Computed values

At the PET-OMAD-S (machine-learned potential) level, orthorhombic ScYN2 (Cmmm) (remark: without LO-TO splitting) shows an ω_max(Γ) of 561 cm^-1.

At the PBEsol level, tetragonal Fr2ZnF5 (P4/mmm) shows a calculated energy band gap of 0.00 eV.

At the PET-OMat-S (machine-learned potential) level, Li6OTe2 (P-3m1) (remark: without LO-TO splitting) shows an ω_max(Γ) of 516 cm^-1.

According to EV93, rhombohedral In3Al2P2As3 (R3m) has a directionally averaged hole effective mass (harmonic mean) of 0.222 m_e.

According to SevenNet-0 (machine-learned potential), tetragonal Cs2Ag2SeTe (P4mm) has a C44 of 9.62 GPa, a Poisson's ratio (Voigt–Reuss–Hill average) of 0.308, a longitudinal wave velocity of the polycrystalline aggregate of 2.500 km/s, a transverse sound velocity vt of the polycrystalline aggregate of 1.317 km/s and a Debye temperature derived from elastic moduli of 134.4 K.

At the r2SCAN level, orthorhombic Y2ScInN4 (Pmm2) (-3.6% uniaxial strain along [001], other dimensions held) shows an average nearest-neighbor distance of 2.294 Å, a shortest Y–neighbor distance in the first coordination shell of 2.314 Å and a maximum first-shell bond length around yttrium of 2.406 Å.

At the MACE-MPA-0 (machine-learned potential) level, tetragonal La2O2BrI (P4mm) shows a volume of 27.6 A^3/atom.

According to r2SCAN, InGa2 (C2/m) has a mean density of states in a window of roughly ±0.4 eV centred on EF of 0.399 states/eV per atom.

At the PBEsol level, half-Heusler TiCoAs (F-43m) (at 12 GPa) shows a calculated energy band gap of 1.42 eV.

According to PET-OMAD-S (machine-learned potential), B-Ta2O5 (C2/c) (at 6 GPa) has a volume of 11.4 A^3/atom. Measurements on Ta2O5 (Pmmm) at ambient pressure find a volume of 12.73 Å³/atom (diffraction).

At the r2SCAN+rVV10 level, orthorhombic Zr3Mn3Co3SiGe2 (Imm2) (remark: doubtful) shows an effective mass of electrons of 1.45 m_e.

At the SCAN+rVV10 level, Heusler Co2MnSb (Fm-3m) shows a calculated energy band gap of 0.00 eV.